SevenNet-l3i5 (machine-learned potential) run on brownmillerite Ca2Al2O5, point defect P_{O} (site 3 of 3), substitution level 1/20 finished: substitution energy = 6.43 eV
HSEsol run on Ti2Pt2In, slab model of the (100) surface, ca. 7 Å thick, in the ordered crystal's own setting, outermost Pt sites occupied by Cu finished: magnetic moment = 0.24 μB/atom
BEEF-vdW run on Cs2InBiI6 (R-3) (remark: doubtful: it includes the strain energy of another functional's geometry) finished: formation energy = -1.16 eV/atom
HSE06 run on Ba2SeTe (P4/mmm) finished: calculated smallest direct gap = 2.491 eV
HSE06 run on Be3N2, slab model of the (10-10) surface, t ≈ 7 Å, outermost Be atoms replaced with Mn finished: magnetic moment = 0.67 μB/atom
PBEsol run on Y3PS2 (P-3m1, trigonal) finished: formation energy = -2.05 eV/atom
optB88-vdW run on VSi2 (I4/mmm, tetragonal), neutral vanadium antisite on the Si site, supercell of 27 atoms finished: density of states within about 0.4 eV of the Fermi level = 0.498 states/eV per atom
PET-OMat-S (machine-learned potential) run on Ta2VPd9 (P4/mmm, tetragonal), point defect Va_{Pd}× (site 2 of 4), 24-atom simulation cell, with respect to the elemental phases (remark: not the ground state) finished: formation energy = 2.30 eV
HSE06 run on Fe2As2SbP (C2/m) finished: calculated band gap = 0.93 eV
HSE06 run on CaPb2Te3(11-20) slab (P-3m1, trigonal), 11.3 Å thick finished: calculated smallest direct gap = 1.298 eV
HSE06 run on La5Rh2Au (Fmmm, orthorhombic), point defect Ag_{Rh}, substitution level 1/8 finished: substitution energy = 1.60 eV
MS1 run on RbGeSbBr6 (P312, trigonal), point defect Rb_{i}×, 27-atom simulation cell, with respect to the elemental phases (remark: doubtful: it includes the strain energy of another functional's geometry) finished: formation energy = -1.00 eV
PBEsol run on CuCNS (P63mc, hexagonal), point defect Se_{N}, substitution level 1/8 finished: calculated widest gap near the Fermi level = 1.078 eV, calculated gap between filled and empty levels = 0.000 eV [lab value: undoped CuCNS (P63mc): band gap = 3.6 eV]
HSE06+D3(BJ) run on TaPt2S2Se4 (Cm) finished: calculated band gap = 0.00 eV
HSE06 run on Hf2WIrO8 (Cmmm, orthorhombic) (remark: doubtful: a hybrid seldom loses a moment, so this one has probably kept a false state from its start) finished: calculated widest gap near the Fermi level = 0.912 eV, calculated gap between filled and empty levels = 0.000 eV, largest spin moment on one atom = 0.000 μB
GAM run on Zr3InN2 (P63/mmc, hexagonal), point defect B_{N}, substitution level 1/12 finished: density of states within about 0.4 eV of the Fermi level = 0.438 states/eV per atom
PET-OMat-S (machine-learned potential) run on KTlS3 (Cc, monoclinic), point defect Te_{S} (next to 2 S), substitution level 1/18 finished: substitution energy = -0.02 eV
HSE06 run on ScHfCoZn (P4mm), (110) surface, 6.7 Å film (remark: doubtful: it includes the strain energy of another functional's geometry) finished: surface energy = 1.79 J/m2
N12-SX run on FrCdP(101) slab (P4/nmm, tetragonal), 8.0 Å thick finished: ionization potential = 3.55 eV
MACE-MPA-0 (machine-learned potential) run on Pu4Se3S (Pm-3m) finished: volume = 24.5 Å³/atom
r²SCAN+D3(BJ) run on ordered inverse spinel Zn2TiO4, point defect Ga_{Ti}, substitution level 1/4 (remark: doubtful: the moment doesn't fit the electron count, so bands are partly filled on this k-mesh) finished: net spin moment of the cell = 0.556 μB, largest spin moment on one atom = 0.129 μB
PET-OMat-S (machine-learned potential) run on Zr2Co2Sn (P4/mbm, tetragonal) finished: formation energy = -0.43 eV/atom
HSE06 run on Al3PAs2 (Imm2) finished: calculated band gap = 2.11 eV
PBEsol run on MgTa2O6 (P42/mnm, tetragonal), point defect Te_{Ta}, substitution level 1/8 finished: calculated widest gap near the Fermi level = 1.175 eV, calculated gap between filled and empty levels = 0.000 eV [lab value: undoped MgTa2O6 (P42/mnm): band gap = 4.28 eV (absorption edge in optical transmission)]
PBEsol run on Hf2Co6B (P4/mmm), neutral Hf-on-Co antisite (13-fold site), 36-atom cell finished: density of states within about 0.4 eV of the Fermi level = 0.782 states/eV per atom, spin polarisation near the Fermi level = -25.01 %, net spin moment of the cell = 6.057 μB, largest spin moment on one atom = 0.508 μB
rVV10 run on PdF4 (Cmce), sheet, 2 layers finished: work function = 9.41 eV
PBEsol run on Nb14PtSn (Cmmm), neutral Pt-on-Nb antisite (site 2 of 6), 32-atom cell finished: density of states within about 0.4 eV of the Fermi level = 0.900 states/eV per atom
r2SCAN run on Pb4S3Se (R-3m, rhombohedral), point defect Ga_{Pb} (next to 6 S), substitution level 1/16 (remark: doubtful: the cells may differ in a second way, such as a distortion that only some of them made, so their differences needn't come from the stated change) finished: lattice constant a = 4.250 Å, lattice constant c = 41.62 Å, mean distance from the doped site to its 6 nearest neighbours = 2.894 Å, change in volume per atom = -0.732 %
r2SCAN run on KTaO3 (Cmmm, orthorhombic), point defect Vac_{K}×, 30-atom simulation cell, with respect to the elemental phases finished: formation energy = 4.49 eV
r2SCAN run on HfNb2TiO8 (Cmm2) finished: lattice constant a = 6.733 Å, lattice constant b = 6.759 Å, lattice constant c = 6.205 Å, density = 6.353 g/cm³, mean distance to the nearest neighbour = 2.017 Å, shortest distance between two atoms = 1.997 Å
r2SCAN run on cubic BaZrO3 (Pm-3m), Co substituting for Zr, 1 in 8 (remark: doubtful) finished: net spin moment of the cell = 5 μB, largest spin moment on one atom = 3.280 μB
r²SCAN+D4 run on Sr2CdO3 (P-3m1), (11-20) surface, 10.6 Å film finished: surface energy = 1.28 J/m2